Computed values

TPSS run on zinc-blende InSb [F-43m], -1.6% biaxial strain in the (110) plane finished: energy difference ΔE with respect to the unstrained lattice = 5.105 meV per atom, mean in-plane normal stress in the tension-positive convention = -1.245 GPa
PBEsol run on SnMo8 [I4/mmm, #139] finished: ρ = 10.21 g/cm³, mean nearest-neighbour (NN) spacing = 2.648 angstrom, lattice constant a = 8.065 angstrom, cell length c = 4.431 angstrom, average distance from the Mo site to its 12 nearest neighbors = 2.842 angstrom
LDA run on CoTiP [F-43m, #216] finished: formation energy = -1.17 eV/atom
PBEsol run on tetragonal BaNi2As2 [I4/mmm] finished: ρ = 6.960 g/cm³, mean nearest-neighbour (NN) spacing = 2.542 angstrom, lattice constant a = 4.067 angstrom, cell length c = 11.67 angstrom, average distance from the Ni site to its 4 nearest neighbors = 2.332 angstrom [measured: a = 4.144, c = 11.656 Å (single crystal, 250 K, single-crystal X-ray diffraction)]
rev-vdW-DF2 run on Hf3S5Se [Cm, #8], strained +2.25% in shear between [010] and [100] finished: hole eff. mass (directional harmonic avg.) = 0.347 m_e, energy difference ΔE with respect to the unstrained lattice = 0.851 meV per atom, shear stress component = 0.540 GPa
PET-MAD-S 1.6 (machine-learned potential) run on C8H4N2 [P2_1/c, #14] (remark: doubtful: it includes the strain energy of another functional's geometry) finished: formation energy = 0.12 eV/atom
vdW-DF3-opt2 run on BiSeBr [P3m1, #156] finished: atomic volume = 31.5 Å3/atom
PBEsol run on In2Na2S3Te [C2, #5] finished: CBM effective mass = 0.24 m_e
HSE06 run on SnHfZn2O6 [R3, #146] (remark: doubtful: it includes the strain energy of another functional's geometry) finished: formation energy = -2.22 eV/atom
PET-MAD-S 1.6 (machine-learned potential) run on IrAsTe [Pca2_1, #29] finished: atomic volume = 20.0 Å3/atom
PET-MAD-S 1.6 (machine-learned potential) run on Ag9Li [Pmmm] finished: G_Hill = 29.22 GPa, Young's modulus E in the Hill approximation = 77.89 GPa, Poisson's ratio from the Hill-averaged bulk and shear moduli = 0.333, longitudinal sound velocity vl (polycrystalline) = 3.516 km s⁻¹, transverse sound velocity vt of the polycrystalline aggregate = 1.760 km s⁻¹, ΘD (elastic) = 227.7 K
r2SCAN run on Pd9MoTa2 [P4/mmm, #123], biaxial ε∥ = +1.2%, (001) plane finished: net magnetic moment μ = 0.34 μB/atom
HSE06+D3(BJ) run on Sc3TeS2 [P-3m1] (remark: doubtful: it includes the strain energy of another functional's geometry) finished: formation energy = -1.68 eV/atom
BLYP run on BiNaS2 [R-3m, #166], initial structure: R-3m finished: calculated band gap = 1.56 eV [measured: BiNaS2 (alloy, Fm-3m): band gap = 1.4 eV (nanostructure, optical absorption)]
HSE06 run on Ti2Si [I4/mcm, #140] finished: DOS within ~0.2 eV of EF = 0.341 states/eV per atom, G_Hill = 110.3 GPa, Young's modulus E in the Hill approximation = 268.3 GPa, elastic stiffness constant C11 = 275.1 GPa, elastic stiffness constant C12 = 110.9 GPa, elastic stiffness constant C13 = 77.67 GPa
r2SCAN run on Mg3HgZn4Te8 [P3m1] finished: hole eff. mass (directional harmonic avg.) = 0.317 m_e
HSE06+D3(BJ) run on Pd4Te3SeCl8 [Cm, #8] finished: calculated band gap = 1.38 eV
PBEsol run on Co4FeRe5 [P4/mmm, #123] (remark: doubtful) finished: DOS within ~0.2 eV of EF = 1.344 states/eV per atom, spin polarization ratio near the Fermi energy = -12.81 %, largest local magnetic moment (spin contribution) = 1.715 μB
r2SCAN run on ordered GaAs0.4Sb0.6 [I-4m2, #119] finished: atomic volume = 26.3 Å3/atom
r2SCAN run on Sr2Pd4ZnGe3 [P-4m2] finished: bulk modulus = 92 GPa
PET-OMat-S (machine-learned potential) run on CsAsH4 [C2, #5] (remark: doubtful: it relaxed to a cell whose proportions differ from the given one's by over 8%) finished: formation energy = 0.01 eV/atom
PBEsol run on Ti3NiPt2 [R3m, #160] finished: atomic volume = 17.4 Å3/atom
WC run on AgHBr2 [I4/mcm, #140] finished: formation energy = -0.41 eV/atom
PBEsol run on Sc2CoRh3Sn2 [Fmmm], +3% uniaxial strain along [100] finished: DOS within ~0.2 eV of EF = 0.530 states/eV per atom, energy difference ΔE with respect to the unstrained lattice = 4.445 meV per atom, longitudinal stress in uniaxial tension (+) or compression (−) = 3.421 GPa
MACE-MPA-0 (machine-learned potential) run on Mn3Co4Ga [I41/amd] finished: formation energy = -0.15 eV/atom
PET-OMat-S (machine-learned potential) run on chalcopyrite MgSiP2 [I-42d] finished: atomic volume = 21.2 Å3/atom [measured: volume = 20.65 Å³/atom (diffraction)]
PBEsol+DMFT run on Co2FeSi [Fm-3m] finished: largest long-lived d-shell local moment in the paramagnetic state = 2.482 μB, maximum equal-time d-shell moment = 2.696 μB
r2SCAN run on BeCd4Se3Te2 [Imm2] finished: formation energy = -0.63 eV/atom
N12 run on BaGa2P2O7 [R32], on the lattice of BaGa2B2O7 (remark: doubtful: a control may not isolate what it is meant to, or may not be quite as described) finished: CBM effective mass = 2.70 m_e
MS2 run on TiVB2 [Pmc21], at 15 GPa finished: DOS within ~0.2 eV of EF = 0.402 states/eV per atom
PBEsol+DMFT run on Ni3Si [Fm-3m, #225], using the Mn3Si cell parameters finished: largest long-lived d-shell local moment in the paramagnetic state = 0.118 μB, maximum equal-time d-shell moment = 1.000 μB, quasi-particle mass in units of the bare band mass = 1.443
PBEsol run on Cu4Ag2Ni [R3m, #160] (remark: doubtful) finished: largest local magnetic moment (spin contribution) = 0.000 μB